Computed values

We ran PBEsol on hexagonal Hg₃Ga (space group P6₃/mmc) and found that its density of states within about 0.2 eV of the Fermi level is 0.341 states/eV per atom.
We ran PBE on CaCu5-type NdPt₅ (under uniaxial strain of +1% in the [0001] direction) and found that its density of states within about 0.2 eV of the Fermi level is 1.743 states/eV per atom, its spin polarisation near the Fermi level is 58.57 %, its largest spin moment on one atom is 3.034 μB, its energy relative to the unstrained cell is 1.478 meV/atom and its uniaxial stress, positive in tension is 2.663 GPa.
When tetragonal Co₂ZrSi₂ (space group I4/mmm) is calculated with r2SCAN, the density of states within about 0.2 eV of the Fermi level is 0.432 states/eV per atom.
When rhombohedral SnCdTe₂ (space group R3̄m) (+3.38% [0001]/[112̄0] shear strain) is calculated with PBEsol, the density of states within about 0.2 eV of the Fermi level is 0.271 states/eV per atom, the mean Fermi velocity is 6.557 10⁵ m/s, the energy relative to the unstrained cell is 2.680 meV/atom and the shear stress is 0.883 GPa.
When AgCuAl (space group Imm2) (on the lattice of NiCuAl) is calculated with LDA (VWN), the density of states within about 0.2 eV of the Fermi level is 0.209 states/eV per atom and the mean Fermi velocity is 11.63 10⁵ m/s.
When hexagonal Zr₂TlC (space group P6₃/mmc) ((112̄0) biaxial strain, ε = +1.5%) is calculated with PBEsol, the density of states within about 0.2 eV of the Fermi level is 0.290 states/eV per atom, the energy relative to the unstrained cell is 6.266 meV/atom and the mean in-plane stress, positive in tension is 3.984 GPa.
We ran r2SCAN on NiIn2O4 (space group I4/mmm) (on the lattice of NiY2O4) and found that its density of states within about 0.2 eV of the Fermi level is 0.109 states/eV per atom, its spin polarisation near the Fermi level is 16.13 % and its largest spin moment on one atom is 1.459 μB.
We ran PBE on orthorhombic ordered Au₃Sn₀.₅Ge₀.₅ (space group Pmm2) and found that its density of states within about 0.2 eV of the Fermi level is 0.285 states/eV per atom.
We ran PBE on rock-salt AgF (space group Fm3̄m) ((001) biaxial strain, ε = +0.75%) (remark: doubtful) and found that its density of states within about 0.2 eV of the Fermi level is 0.140 states/eV per atom.
We ran AM05 on cubic CuSn (space group Pm3̄m) and found that its density of states within about 0.2 eV of the Fermi level is 0.381 states/eV per atom and its mean Fermi velocity is 12.79 10⁵ m/s.
When L1₁-ordered CuPt is calculated with r2SCAN (remark: doubtful), the density of states within about 0.2 eV of the Fermi level is 0.377 states/eV per atom.
When orthorhombic Pt₂AgZn (space group Pmmm) (ε_biax = +2% in the (100) plane, all other strains zero) is calculated with PBEsol, the density of states within about 0.2 eV of the Fermi level is 0.364 states/eV per atom, the mean Fermi velocity is 7.655 10⁵ m/s, the energy relative to the unstrained cell is 14.83 meV/atom and the mean in-plane stress, positive in tension is 7.445 GPa.
When unstrained Pt3Fe (Pm-3m) is measured, the ordered moment is 3.3 μB (for Fe). We ran PBE on orthorhombic Pt₃Fe (space group Cmmm) ((001) biaxial strain, ε = +4.5%) and found that its density of states within about 0.2 eV of the Fermi level is 1.028 states/eV per atom, its spin polarisation near the Fermi level is -35.88 % and its largest spin moment on one atom is 3.230 μB.
When tetragonal Cu₂AsF (space group P4̄m2) is calculated with PBE+D3(BJ) (remark: doubtful: it relaxed to a cell whose proportions differ from the given one's by over 8%), the density of states within about 0.2 eV of the Fermi level is 0.241 states/eV per atom and the mean Fermi velocity is 6.723 10⁵ m/s.
We ran PBEsol on orthorhombic Hf₄CN₃ (space group Cmmm) (under uniaxial strain of -1.5% in the [100] direction) and found that its density of states within about 0.2 eV of the Fermi level is 0.247 states/eV per atom, its energy relative to the unstrained cell is 3.838 meV/atom and its uniaxial stress, positive in tension is -6.882 GPa.
Experiment gives ZrN (Fm-3m) a shear modulus of 159 GPa (NaCl type), a Young's modulus of 510 GPa (fcc), a C11 of 471 GPa (295 K, neutron scattering) and a C12 of 88 GPa (295 K, neutron scattering). We ran PBEsol on rock-salt ZrN (space group Fm-3m) and found that its density of states within about 0.2 eV of the Fermi level is 0.323 states/eV per atom, its mean Fermi velocity is 10.43 10⁵ m/s, its shear modulus (Hill average) is 165.1 GPa, its Young's modulus (Hill average) is 411.8 GPa, its elastic constant C11 is 598.2 GPa and its elastic constant C12 is 108.2 GPa.
When tetragonal Na₃In (space group I4/mmm) (6 GPa) is calculated with PBE, the density of states within about 0.2 eV of the Fermi level is 0.459 states/eV per atom and the mean Fermi velocity is 6.412 10⁵ m/s.
We ran optB88-vdW on monoclinic PtMoTe₄ (space group P2/m) and found that its density of states within about 0.2 eV of the Fermi level is 0.705 states/eV per atom.
We ran PBE on rock-salt LaTe (space group Fm-3m) (+1.5% biaxial strain in the (110) plane) and found that its density of states within about 0.2 eV of the Fermi level is 0.750 states/eV per atom and its mean Fermi velocity is 5.944 10⁵ m/s.
When trigonal GaTaCSn (space group P3m1) (1.5 GPa) is calculated with PBEsol, the density of states within about 0.2 eV of the Fermi level is 0.482 states/eV per atom.
We ran rev-vdW-DF2 on trigonal Ge₂Ga₂Se₅ (space group P3̄m1) and found that its density of states within about 0.2 eV of the Fermi level is 0.179 states/eV per atom.
We ran LDA on NbPtSe4 (space group P2/m) (at 4 GPa) and found that its density of states within about 0.2 eV of the Fermi level is 0.661 states/eV per atom.
In experiments on unstrained Ni3Fe (Cu3Au type (L1_2), Pm-3m), the ordered moment is 2.97 μB (for Fe, 298 K, neutron diffraction and magnetization). We ran LAK on rhombohedral Ni₃Fe (space group R3̄m) ((0001) biaxial strain, ε = +2%) and found that its density of states within about 0.2 eV of the Fermi level is 0.876 states/eV per atom, its mean Fermi velocity is 3.744 10⁵ m/s, its spin polarisation near the Fermi level is -71.01 % and its largest spin moment on one atom is 2.928 μB.
We ran PBEsol on orthorhombic YMnCo (space group Imma) ((001) biaxial strain, ε = +1%) and found that its density of states within about 0.2 eV of the Fermi level is 1.019 states/eV per atom, its spin polarisation near the Fermi level is -6.46 %, its largest spin moment on one atom is 2.221 μB, its energy relative to the unstrained cell is 1.301 meV/atom and its mean in-plane stress, positive in tension is 1.416 GPa.